When Ni (Fm-3m) is measured, the C12 is 150 GPa (fcc, single crystal), the C44 is 125 GPa (fcc), the ordered moment is 0.62 μB (for Ni, neutron scattering), the Poisson's ratio is 0.31 (293 K), the longitudinal speed of sound is 5850 m/s and the transverse speed of sound is 3.15 km/s (298 K, isotropic average from elastic moduli). At the PBE level, fcc Ni shows a C$_{12}$ of 158.7 GPa, a C$_{44}$ of 129.8 GPa, a highest spin magnetic moment among all atomic sites of 0.627 μB, a VRH Poisson's ratio of 0.295, a speed of sound (longitudinal, polycrystalline) of 5.996 km s⁻¹ and an isotropic aggregate V$_S$ of 3.235 km s⁻¹.
In experiments on Fe (Im-3m), the C12 is 140 GPa (α, 298 K), the C44 is 116 GPa (α, 298 K) and the ordered moment is 2.22 μB (bcc, for Fe, polarised neutron diffraction). According to LDA, bcc Fe [Im-3m, No. 229] has a C$_{12}$ of 202.5 GPa, a C$_{44}$ of 149.0 GPa and a highest spin magnetic moment among all atomic sites of 2.053 μB.